[HSE06@PBE] trigonal In4Se3S (P3m1, No. 156): computed widest gap near the Fermi level = 1.114 eV, computed gap between filled and empty levels = 1.114 eV
[DFT-HSE06] CsCl (Cmmm), S substituting for Cl, under -3% of biaxial strain in the (110) plane, 25% S: computed widest gap near the Fermi level = 2.762 eV, computed gap between filled and empty levels = 0.904 eV, net spin moment of the cell = 1 μB, largest spin moment on one atom = 0.815 μB [lab value: undoped CsCl (Pm-3m): band gap = 8.3 eV]
[DFT-r2SCAN] Sc2AlN3 (P21/m), neutral O interstitial, 24-atom cell, from the pure elements: formation energy = -1.5 eV
[DFT-r2SCAN] chalcopyrite CuGaTe2(110), 8.6 Å slab: electron affinity = 3.9 eV
[PET-OMat-S (machine-learned potential)] trigonal Si6Ge5Sn (P3m1, No. 156): bulk modulus = 68 GPa
[rev-vdW-DF2] monoclinic WReS4 (C2/m, No. 12), atomically thin sheet, thickness 1 layer: density of states within about 0.2 eV of the Fermi level = 0.490 states/eV per atom
[DFT-r2SCAN] tetragonal In4As2PSb (I-4, No. 82) (remark: doubtful: it includes the strain energy of another functional's geometry): energy of mixing from In4P3Sb and In4As3Sb in the I-42m structure = 3.065 meV/atom
[DFT-PBE] tetragonal TiPt8 (I4/mmm, No. 139), neutral platinum vacancy defect (next to 10 Pt and 2 Ti), in the platinum-rich limit, using a cell of 27 atoms: formation energy = 1.0 eV
[PBEsol0] trigonal AlGa3N4 (P3m1, No. 156), neutral nitrogen vacancy defect (site 3 of 4), 32-atom simulation cell: computed widest gap near the Fermi level = 2.214 eV, computed gap between filled and empty levels = 0.000 eV [lab value: Al0.25Ga0.75N (alloy, amorphous): optical gap = 4.1 eV (film, from transmission cutoff near 300 nm, UV-visible transmission)]
[DFT (LDA)] trigonal BiTeI (P3m1, No. 156), atomically thin sheet, 2-layer-thick film: cleavage energy = 0.2 J/m²
[DFT-HSE06] Sr2VO4, (001) film, about 13 Å thick, with Pb for the outermost Sr: computed band gap = 0.0 eV
[PET-MAD-S 1.6 (machine-learned potential)] GeSi4C5 (P3m1), Ga substituting for Si (site 2 of 4), 1 in 16: substitution energy = 1.9 eV
[WC] tetragonal Hf3ZrN4 (I4/mmm, No. 139), neutral carbon interstitial, 32-atom simulation cell: density of states within about 0.4 eV of the Fermi level = 0.282 states/eV per atom
[SevenNet-l3i5 (machine-learned potential)] orthorhombic Zr2CoNi3Si4 (C222, No. 21): shear modulus (Hill average) = 57.40 GPa, Young's modulus (Hill average) = 156.1 GPa, highest zone-centre vibration of the computed cell = 474.5 cm⁻¹, Poisson's ratio (Hill average) = 0.359, longitudinal speed of sound in a polycrystal = 6.395 km/s, transverse speed of sound in a polycrystal = 2.997 km/s
[DFT-PBEsol] CdHg4ZnSe3Te3 (Cm): formation energy = -0.3 eV per atom
[DFT-PBE] monoclinic ScAlO3(001) (C2/m, No. 12), 5.8 Å slab: ionization potential = 6.5 eV
[DFT-PBE] orthorhombic Hf3ZrO8 (Pmm2, No. 25), neutral oxygen vacancy defect (site 4 of 6), pure-element reservoirs, 24-atom supercell: formation energy = 5.8 eV
[HSE03] MoS2, atomically thin sheet: ionization potential = 6.2 eV
[DFT-r2SCAN] trigonal NbMoCN(11-20) (P3m1, No. 156), 8.8 Å slab: density of states within about 0.2 eV of the Fermi level = 0.366 states/eV per atom
[DFT-PBE] tetragonal KNiFeAs2(100) (I-4m2, No. 119), 5.7 Å slab (remark: doubtful): density of states within about 0.2 eV of the Fermi level = 0.943 states/eV per atom
[WC] L12 Pd3Pt (Pm-3m): volume = 15 Å³ per atom
[PBE+D3(BJ)] MoPBr (P63mc), sheet, 1 layer: mean distance to the nearest neighbour = 2.509 Å, height between the outermost atoms = 3.442 Å, lattice constant a = 3.215 Å
[MACE-MPA-0 (machine-learned potential)] monoclinic InScN2(010) (Cm, No. 8), 5.3 Å slab: surface energy = 1.4 J/m²
[MACE-MPA-0 (machine-learned potential)] InSbTe2Se, sheet: formation energy = -0.3 eV per atom
[SevenNet-0 (machine-learned potential)] hexagonal AlZr(11-20) (P-6m2, No. 187), 6.1 Å slab (remark: doubtful): surface energy = 1.5 J/m²
[PET-OMat-S (machine-learned potential)] MgZn (Pmmn), (100) surface, 7.8 Å film: surface energy = 0.6 J/m²
[SevenNet-l3i5+D3(BJ) (machine-learned potential)] CdI2-type PtO2: volume = 12 Å³ per atom
[AM05] α-MoSi2 (I4/mmm), (110) surface, 6.8 Å film: work function = 4.2 eV [lab value: MoSi2 (I4/mmm): work function = 4.73 eV]
[DFT-r2SCAN] trigonal Ge3N4 (P31c, No. 159), carbon-on-nitrogen substitution (site 3 of 4), substitution level 1/16: lattice constant a = 8.222 Å, lattice constant c = 5.968 Å, mean distance from the doped site to its 3 nearest neighbours = 1.895 Å, change in volume per atom = 1.109 %
[DFT-PBEsol] rhombohedral TaMo4 (R-3m, No. 166): lattice constant a = 4.467 Å, lattice constant c = 13.66 Å, density = 11.92 g/cm³, mean distance to the nearest neighbour = 2.713 Å, shortest distance between two atoms = 2.693 Å
[HSE06@PBE] LiNO2 (Imm2), (010) surface, 12.9 Å film: electron affinity = 4.5 eV
[DFT (LDA)] monoclinic WMoS2Se2 (Cm, No. 8), neutral tungsten antisite on the molybdenum site (next to 5 S and 1 Se), pure-element reservoirs, 24-atom supercell (remark: doubtful: it includes the strain energy of another functional's geometry): formation energy = 0.2 eV